Task: estimate the r²SCAN result for Co4 Ga2 Mg1 V1 [P4/mmm, #123].
Answer: volume 11.9 Å³ per atom

Q: What does PET-MAD-S 1.6 (machine-learned potential) give for HfNbTaTiC4 [P-1] (-2.4% biaxial strain in the (100) plane)?
A: The volume is 10.8 Å³ per atom.

Q: What does HSE give for Ba2 O6 Ti1 Zr1 [P4/mmm, #123]?
A: The calculated band gap is 3.25 eV.
Experiment gives Ba2 O6 Ti1 Zr1 (alloy, Pm-3m) a band gap of 3.3 eV (diffuse reflectance).

Q: What does GFN1-xTB (tight binding) give for Ti6O [P-31m] (+2% uniaxial strain along [0001])?
A: The energy relative to the unstrained cell is 4.064 meV/atom and the uniaxial stress, positive in tension is 3.393 GPa.

Q: What does SCAN0 give for Mg6 S1 Se1 Te4 [P3m1, #156] (+3.38% shear strain between [0001] and [11-20])?
A: The calculated smallest direct gap is 3.622 eV.

Q: What does PET-OMat-S (machine-learned potential) give for Fe4 Ge1 P3 Sr2 [Amm2, #38]?
A: The bulk modulus is 73 GPa.

Q: What does rSCAN give for Pb7SnSe8 [Fm-3m] (+1% biaxial strain in the (001) plane)?
A: The volume is 29.5 Å³ per atom.

Task: estimate the HSE result for Mg1 Pb4 S2 Se3 [R-3m, #166].
Answer: volume 26.4 Å³ per atom

Task: estimate the GGA-PBEsol result for Cu1 S3 Sn1 Y1 [P2_1/m, #11].
Answer: formation energy -1.12 eV per atom

Q: What does GGA-PBEsol give for Fe3Al [Fm-3m] (-1% biaxial strain in the (111) plane)?
A: The net magnetic moment is 1.42 μB per atom.
Experimentally, unstrained Fe3Al (Fm-3m) has a saturation moment per atom of 1.3 μB.

Task: estimate the r²SCAN result for F6 Na1 Rb1 Rh1 [P312, #149].
Answer: lowest optical phonon at the zone centre (negative if imaginary) 45.59 cm⁻¹

Q: What does rev-vdW-DF2 give for 3R-indium(II) selenide (-2% uniaxial strain along [1-100]) (remark: doubtful: the gap is so narrow that the bands may be inverted)?
A: The mean electron effective mass is 0.06 electron masses.
Experimentally, unstrained InSe (layered, R3m) has an electron mass of 0.124 m_e (single crystal, in the basal plane, 4 K, oscillatory magnetoabsorption with nonparabolicity fit).

Q: What does DFT-LDA give for As1 Bi1 Te3 [R3m, #160]?
A: The volume is 29.5 Å³ per atom.

Q: What does PBEsol+U give for Ag2 Cu1 Fe1 O8 P2 [P-4, #81]?
A: The largest spin moment on one atom is 3.746 μB.

Task: estimate the MACE-MPA-0 (machine-learned potential) result for MnCu4S5 [I-4] (+1% biaxial strain in the (001) plane).
Answer: volume 18.1 Å³ per atom

Task: estimate the PET-OMat-S (machine-learned potential) result for N2 Nb1 Ru1 Zr1 [R3m, #160].
Answer: elastic constant C44 59.09 GPa, Poisson's ratio (Hill average) 0.360, longitudinal speed of sound in a polycrystal 6.379 km/s, transverse speed of sound in a polycrystal 2.980 km/s and elastic Debye temperature 429.1 K

Q: What does AM05 give for Fe1 Mg4 S1 Te4 [I-4, #82]?
A: The density of states within about 0.2 eV of the Fermi level is 0.524 states/eV per atom, the spin polarisation near the Fermi level is -100 % and the largest spin moment on one atom is 3.227 μB.

Q: What does r²SCAN give for Cs2 Na1 P1 [P6_3/mmc, #194]?
A: The volume is 39.4 Å³ per atom.

Q: What does GGA-PBEsol give for As3 Ga4 In1 P2 [Imm2, #44]?
A: The volume is 22.6 Å³ per atom.

Q: What does PBEsol+DMFT give for C2 Mo1 Zr2 [P4/mbm, #127]?
A: The largest lasting moment of a d shell in the paramagnet is 0.064 μB, the largest instantaneous moment of a d shell is 1.707 μB and the mass enhancement of the quasiparticles is 1.046.

Q: What does HSE give for As1 Ca1 Ga2 O7 P1 [R3, #146]?
A: The calculated band gap is 4.95 eV.

Task: estimate the rev-vdW-DF2 result for Lu2CCl2 [R-3m] (at 1 GPa).
Answer: calculated smallest direct gap 0.965 eV

Q: What does GGA-PBEsol give for Bi1 Cs6 Sb1 Te6 [R3m, #160]?
A: The volume is 45.8 Å³ per atom.

Task: estimate the rMS-RPBEl result for Cu1 Mn2 Ni5 [I4/mmm, #139] (remark: doubtful: it includes the strain energy of another functional's geometry).
Answer: formation energy -0.15 eV per atom